r2SCAN gives Ba3Ta5ReO9(PO4)6 (space group P1) a ΔH_f of -2.8 eV per atom.
r2SCAN predicts that the (131) surface plane of strontium scandate (SrSc2O4) (space group Cmcm) has a surface formation energy of 1.1 J/m^2.
r2SCAN gives Ni3InN (space group Pm-3m) a density of 8.92 g cm⁻³, an E_hull (compound itself excluded from the hull) of -34 meV atom⁻¹ and an electronic density of states at the Fermi level N(E_F) of 0.30 per eV per atom.
r²SCAN+rVV10 gives bismuth trisulfide (Bi2S3) (space group Fddd) a V/N of 28 Å^3/atom. In experiments on Bi2S3 (Pnma), the volume is 24.91 Å³/atom (diffraction).
r²SCAN+rVV10 predicts that calcite (calcium carbonate) has a V/N of 12 Å^3/atom. Experiment gives CaCO3 (R-3c) a volume of 12.22 Å³/atom (diffraction).
r2SCAN gives Lu2SCl4 (space group P-1) a shear modulus of elasticity of 7 GPa and a Young's modulus of 18 GPa.
r2SCAN predicts that Ta3Ru (space group P4/nmm) has a magnetic moment per atom of 0.0 μ_B/atom.
r2SCAN gives the (111) surface plane of Ta3Co20B6 (space group Fm-3m) a workfunction of 4.6 eV.